Simulation summary

1. tetragonal iron hemiboride: r2SCAN+rVV10 DOS near E$_{F}$ (about ±0.4 eV) 0.481 states/eV per atom, spin polarization near E$_{F}$ -37.26 %, largest atomic spin magnetic moment 2.360 Bohr magnetons [experimental value: ordered moment = 1.9 μB (tetragonal CuAl2-type, for Fe)]
2. HfS$_{2}$Se$_{2}$Ta (space group No. 8), Bi$_\text{Se}$ (next to 3 Ta), 1 in 12: optPBE-vdW DOS near E$_{F}$ (about ±0.4 eV) 0.361 states/eV per atom
3. In$_{2}$Ir$_{2}$Sr (space group No. 139), Ge$_\text{In}$, 1 in 10: PBEsol DOS near E$_{F}$ (about ±0.4 eV) 0.542 states/eV per atom
4. Rh$_{4}$SiSnZn$_{2}$ (space group No. 123), Bi$_\text{Sn}$, 1 in 4: r2SCAN+D3(BJ) DOS near E$_{F}$ (about ±0.4 eV) 0.307 states/eV per atom
5. inverse Heusler CoGeMn$_{2}$ (space group No. 216), Mg$_\text{Mn}$ (next to 4 Ge and 4 Mn), 25% Mg: PBEsol (remark: doubtful) DOS near E$_{F}$ (about ±0.4 eV) 0.583 states/eV per atom, spin polarization near E$_{F}$ 40.10 %, total spin moment m$_{s}$ of the cell 7.093 Bohr magnetons, largest atomic spin magnetic moment 2.984 Bohr magnetons
6. Mo$_{4}$Si$_{3}$Ta (space group No. 15): HSE06 DOS near E$_{F}$ (about ±0.4 eV) 0.472 states/eV per atom
7. In$_{3}$Pd$_{2}$Sc$_{3}$ (space group No. 189), In$_\text{Sc}^{0}$, 24-atom cell: HSE06 DOS near E$_{F}$ (about ±0.4 eV) 0.453 states/eV per atom
8. Sr2PtNi3Sb4 (space group P-4m2), neutral Sb vacancy (site 1 of 3), 30-atom cell: BEEF-vdW DOS near E$_{F}$ (about ±0.4 eV) 0.591 states/eV per atom
9. CePd2In (space group P63/mmc), Ag substituting for In, 1 in 8: r2SCAN DOS near E$_{F}$ (about ±0.4 eV) 0.859 states/eV per atom, spin polarization near E$_{F}$ 41.15 %, total spin moment m$_{s}$ of the cell 7.787 Bohr magnetons, largest atomic spin magnetic moment 0.870 Bohr magnetons
10. orthorhombic lanthanum ytterbium oxide (space group No. 62): PBEsol DOS near E$_{F}$ (about ±0.4 eV) 2.529 states/eV per atom
11. C$_{2}$In$_{2}$TaTi$_{3}$ (space group No. 156): vdW-DF2 DOS near E$_{F}$ (about ±0.4 eV) 0.400 states/eV per atom
12. CrNi$_{7}$ (space group No. 123), Va$_\text{Ni}^{0}$ (site 3 of 3), 32-atom cell: r2SCAN DOS near E$_{F}$ (about ±0.4 eV) 1.300 states/eV per atom, spin polarization near E$_{F}$ -20.10 %, largest atomic spin magnetic moment 2.777 Bohr magnetons
13. Ga$_{2}$IrRuSr (space group No. 119): r2SCAN (remark: doubtful: the average over energy may be far from the value at the Fermi level itself, and can even change the other way) DOS near E$_{F}$ (about ±0.4 eV) 0.726 states/eV per atom
14. Y6ZnTe2 (space group P-62m), S substituting for Te, 1 in 6: r2SCAN DOS near E$_{F}$ (about ±0.4 eV) 1.151 states/eV per atom
15. NiSi2 (space group Fm-3m), Ag substituting for Si, 1 in 16: r2SCAN DOS near E$_{F}$ (about ±0.4 eV) 0.211 states/eV per atom
16. NiP$_{3}$W$_{2}$ (space group No. 12): PBEsol DOS near E$_{F}$ (about ±0.4 eV) 0.431 states/eV per atom
17. Pt2Se3Te (space group C2/m): r2SCAN DOS near E$_{F}$ (about ±0.4 eV) 0.275 states/eV per atom
18. AlSZr3 (space group Cmcm, no. 63), neutral Al_Zr defect (15-fold site), 30-atom simulation cell: optB88-vdW DOS near E$_{F}$ (about ±0.4 eV) 0.667 states/eV per atom
19. Sn2Si6C7Ge (space group R3m), neutral Ge-on-C antisite (site 7 of 7), 48-atom cell: PBEsol DOS near E$_{F}$ (about ±0.4 eV) 0.114 states/eV per atom
20. LaOs4As12 (space group Im-3), neutral As vacancy, 34-atom cell: r2SCAN DOS near E$_{F}$ (about ±0.4 eV) 0.174 states/eV per atom
21. Pt$_{14}$RhW (space group No. 123), W$_\text{Pt}^{0}$ (site 4 of 5), 32-atom cell: HSE06 DOS near E$_{F}$ (about ±0.4 eV) 0.715 states/eV per atom
22. Au$_{2}$Nb$_{5}$ (space group No. 139): optB88-vdW DOS near E$_{F}$ (about ±0.4 eV) 0.921 states/eV per atom
23. BiCu$_{3}$Se$_{4}$ (space group No. 31), Zn$_\text{Cu}$ (site 1 of 2), 1 in 12: HSE06 DOS near E$_{F}$ (about ±0.4 eV) 0.338 states/eV per atom
24. Y3RuGa3Ge2 (space group P31m): r2SCAN DOS near E$_{F}$ (about ±0.4 eV) 0.293 states/eV per atom